| Crystal | Space group | System | Method | Remark | Ionization energy [eV] | expt. |
|---|---|---|---|---|---|---|
| (100) ordered PbS0.2Se0.6Te0.2 surface | I4mm | film 8.7 angstroms in thickness | rMS-RPBEl | - | 4.5 | - |
| Al3B5N5P3 | Cm | sheet, 1 layer | r2SCAN+D3(BJ)-ATM | doubtful | 4.9 | - |
| (010) ordered Sn0.2Ge0.8Te surface | Cm | film 4.2 angstroms in thickness | HSE06@PBE | - | 4.5 | - |
| BaMgS2 | - | thin (001)-oriented layer, thickness ≈ 9 Å, indices referred to the ordered cell, Sr substituted for the outermost Ba | DFT-PBEsol | - | 4.7 | - |
| K2PdS2 | Immm | (100) surface, 10.8 Å film | DFT-HSE06 | - | 3.1 | - |
| Sr3Bi2 | P-3m1 | (11-20) surface, 14.1 Å film | DFT-HSE06 | - | 3.5 | - |
| (010) Eu2CN2Cl2 surface | C2/m | film 10.3 angstroms in thickness | DFT-HSE06 | - | 3.7 | - |
| In2Se (indium(I) selenide) | C2/m | (100)-oriented surface, film 9.1 angstroms in thickness | DFT-HSE06 | - | 4.1 | - |
| Sr2TeBr2 | P-3m1 | (11-20) surface, 7.1 Å film | DFT-HSE06 | - | 5.0 | - |
| (100) In3N2P surface | Imm2 | film 3.7 angstroms in thickness | DFT-HSE06 | - | 5.9 | - |
| MoTe2 (molybdenum ditelluride) | P-6m2 | two-dimensional crystal, 2-layer | HSE12 | - | 5.3 | MoTe2 (P63/mmc): ionisation energy 4.9 eV ((0001) face, photoemission) |
| HfZr2S6 | R-3 | two-dimensional crystal, 2-layer | optB88-vdW | - | 6.7 | - |
| (11-20) ordered Hg0.25Zn0.75Se surface | P3m1 | film 4.1 angstroms in thickness | DFT-HSE06 | - | 6.5 | - |
| Sr3SSe2 | P-3m1 | (11-20) surface, 4.3 Å film | DFT-r2SCAN | - | 4.8 | - |
| (010) MgMnBi2S4Br2 surface | C2/m | film 7.8 angstroms in thickness | DFT-PBEsol | not the ground state | 5.1 | - |
| (11-20) GaAl3BAs5 surface | R3m | film 7.8 angstroms in thickness | HSEsol | - | 5.6 | - |
| (100) Ag2CdSiS4 surface | I-42m | film 11.0 angstroms in thickness | DFT-PBEsol | - | 6.2 | - |
| Cd4ZnS4Se | R3m | (11-20) surface, 4.1 Å film | r2SCAN+D4 | - | 6.2 | - |
| RbBi2Br7 | P-1 | (010) surface, 9.1 Å film | DFT-r2SCAN | - | 7.2 | - |
| (111) vacancy-ordered double perovskite rubidium hexachlorozirconate surface | Fm-3m | film 5.8 angstroms in thickness | BEEF-vdW | - | 7.3 | - |
| SrAs | Immm | (100) surface, 9.1 Å film | DFT-PBEsol | - | 2.8 | - |
| CaSn2Te3 | - | thin (001)-oriented layer, ≈13-Å-thick layer, film plane {110} in the underlying cubic frame | DFT-r2SCAN | - | 4.8 | - |
| (110) SrHN surface | Cmcm | film 12.0 angstroms in thickness | DFT-PBEsol | - | 2.9 | - |
| Sb6SeTe8 | C2/m | two-dimensional crystal, 1 monolayer | rev-vdW-DF2 | - | 5.1 | - |
| SrSnO3 (strontium stannate) | R-3c | (11-20)-oriented surface, film 11.5 angstroms in thickness | DFT-r2SCAN | - | 6.4 | SrSnO3 (Pnma): ionisation energy 8.024 eV (film, 11 nm, in situ UPS) |
| (001) Ge2Si surface | P2/m | 9.7-Å-thick slab passivated with hydrogen | DFT (LDA) | - | 4.5 | - |
| (001) Na4UO5 surface | I4/m | film 9.2 angstroms in thickness | DFT-HSE06 | - | 5.0 | - |
| (010) CdGa4Bi4S surface | R3m | film 4.4 angstroms in thickness | DFT-r2SCAN | - | 4.7 | - |
| (100) NaCoNi2O6 surface | C2/m | film 9.3 angstroms in thickness | DFT-PBEsol | - | 6.4 | - |
| (010) ordered Cd0.2Zn0.8Se0.4Te0.6 surface | Cm | film 6.3 angstroms in thickness | DFT-PBEsol | - | 5.4 | - |
| (001) Cs2MoO2S2 surface | C2/c | film 4.4 angstroms in thickness | DFT-PBEsol | - | 5.4 | - |
| HfO2 (hafnium oxide) | Pmn21 | (100)-oriented surface, film 6.8 angstroms in thickness | DFT-HSE06 | - | 6.7 | - |